Calculations on the tetragonal Ba3ZnN2O(110) surface [P4/mmm] (5.7 Å film) with r2SCAN+SOC yield an ionization potential of 2.1 eV.
Calculations on Na2Li3RuO4 [C2] with PBEsol+SOC yield a magnetic moment of 0.3 μB/atom.
With PBEsol, we obtain for a neutral Ru vacancy in Y3Ru2Al9 [Immm] (28-atom cell, from the pure elements) a formation energy E_f of 2.3 eV.
Calculations on hexagonal MgMnZn4Se6 [P-6] with r2SCAN yield a largest local spin magnetic moment μ_spin of 4.400 μB.
With HSE06, we obtain for a neutral vacancy on the Cs sublattice (VCs) (18-fold site) in orthorhombic Cs2Ga3 [Fmmm] (30-atom cell) a theoretical E_gap (HOMO-LUMO) of 0.000 eV.
Calculations on a neutral Al-on-Zr antisite in Zr3CoPtNiAl3 [P3] (27-atom cell) with r2SCAN+rVV10 yield a density of electronic states g(E) within roughly 0.4 eV on either side of the Fermi level of 0.460 states/eV per atom.
With PBEsol, we obtain for a slab model of the (100) surface of Ca2Pd2Cu (about 7 Å thick (on the ordered crystal's own axes), with Mg for the outermost Ca) a mean NN distance of 2.604 Å, a thickness t measured between outermost atomic centres of 5.736 Å and a first-neighbor distance from a substitutional site to the film's host atoms of 2.683 Å.
Calculations on the orthorhombic Ti2NbSn(110) surface [Cmcm] (10.4 Å film) with MACE-MPA-0 (machine-learned potential) yield a γ_surf of 1.4 J/m².
With rev-vdW-DF2, we obtain for InGa2Te3 [C2/m] an atomic volume of 32 Å3/atom.
With HSE06, we obtain for the monoclinic Cd3ZnSe3Te(010) surface [Cm] (4.3 Å film) an ionization potential of 6.4 eV.
With SevenNet-l3i5 (machine-learned potential), we obtain for TaIrCu3Ni [R3m] an isotropic aggregate VS of 2.025 km s⁻¹ and a Debye characteristic temperature from elastic data of 291.1 K.
With r2SCAN+rVV10, we obtain for the tetragonal Ni3Sn(100) surface [I4/mmm] (5.6 Å film) a density of electronic states g(E) within roughly 0.2 eV on either side of the Fermi level of 1.225 states/eV per atom.
Calculations on triclinic Ni2Nb4S8TeSe3 [P1] with PBEsol (remark: doubtful: it includes the strain energy of another functional's geometry) yield an enthalpy of mixing ΔH_mix from the C2/m end members NiNb2S4Se2 and NiNb2S4Te2 of 0.193 meV/atom.
With PBEsol, we obtain for the tetragonal Ti4VIr3(100) surface [I4/mmm] (4.3 Å film) (remark: doubtful) a density of electronic states g(E) within roughly 0.2 eV on either side of the Fermi level of 1.011 states/eV per atom.
Calculations on trigonal Ba3ScTi2O9 [P-3m1] with LDA (remark: doubtful) yield a formation energy per atom of -3.5 eV atom⁻¹.
Calculations on Ba replacing La (BaLa) in tetragonal Ca3LaPd4 [P4/mmm] (1 in 4) with r2SCAN+SOC (remark: doubtful: it includes the strain energy of another functional's geometry) yield a ΔE_sub of 0.9 eV.
With PBEsol, we obtain for triclinic Hf2Zr4S3 [P-1] an atomic volume of 19 Å3/atom.
With r2SCAN, we obtain for the tetragonal AuAl(001) surface [P4/nmm] (10.5 Å film) a mean NN distance of 2.549 Å, a film thickness (nucleus to nucleus) of 8.428 Å and a min. internuclear distance of 2.481 Å.
With rVV10, we obtain for Sn3ZnO4 [Amm2] an atomic volume of 18 Å3/atom.
Calculations on S replacing Te (STe) in orthorhombic Zn4Se3Te [Pmm2] (1 in 4) with HSE06+D3(BJ) (remark: doubtful: it includes the strain energy of another functional's geometry) yield a ΔE_sub of -0.8 eV.
With HSE06, we obtain for the tetragonal Ag2CuSbSe4(100) surface [I-42m] (8.6 Å film) a density of electronic states g(E) within roughly 0.2 eV on either side of the Fermi level of 0.448 states/eV per atom.
With HSE06, we obtain for Ca replacing Bi (CaBi) (site 2 of 2) in trigonal GeBi4Te7 [P-3m1] (1 in 12) a theoretical largest Eg near the Fermi energy of 0.912 eV and a theoretical E_gap (HOMO-LUMO) of 0.000 eV. Experimentally, undoped GeBi4Te7 (layered, alternating Bi2Te3 quintuple and GeBi2Te4 septuple layers, PbBi4Te7 type, P-3m1) has a band gap of 0.17 eV (single crystal, 23 K, ARPES).
Calculations on Pt replacing Ni (PtNi) (site 1 of 3) in rhombohedral MnFe3Ni3 [R3m] (16.7% Pt) with r2SCAN yield a density of electronic states g(E) within roughly 0.4 eV on either side of the Fermi level of 0.857 states/eV per atom, a spin polarisation of the electronic states near the Fermi level of -62.45 %, a total spin moment ms of the cell of 28.2 μB and a largest local spin magnetic moment μ_spin of 3.452 μB.
Calculations on the hexagonal BaRh2Sn(10-10) surface [P6_3/mmc] (3.9 Å film) with BLYP yield an E_vac − EF of 1.8 eV.
With r2SCAN+rVV10, we obtain for a neutral Se vacancy (site 2 of 5) in Sn3GeS3Se5 [P3m1] (48-atom cell) an average outward displacement of the defect's nearest neighbors of -0.008 Å and a maximum atomic displacement in the host lattice of 0.609 Å.
Calculations on the tetragonal Sc2BiO2(101) surface [I4/mmm] (10.5 Å film) with WC yield a γ_surf of 1.1 J/m².
Calculations on the hexagonal C40 titanium disilicide(11-20) surface (6.2 Å film) with vdW-DF2 yield an E_vac − EF of 4.1 eV. Experiment gives TiSi2 (Fddd) a work function of 3.95 eV.
Calculations on tetragonal Ti5S4 [I4/m] with PBEsol yield a formation energy per atom of -1.4 eV atom⁻¹.
Calculations on orthorhombic GaSeF [Pnnm] with OFR2 (remark: doubtful) yield a hole effective mass (harmonic mean over directions) of 0.998 m0.
With OFR2, we obtain for rhombohedral FePbO3 [R-3] a magnetic moment of 0.4 μB/atom.
Calculations on cubic BaInO3 [Pm-3m] with r2SCAN yield an a-axis lattice constant of 4.217 Å.
Calculations on the triclinic Sc5SeS5(010) surface [P-1] (16.4 Å film) with r2SCAN yield an E_vac − EF of 3.4 eV.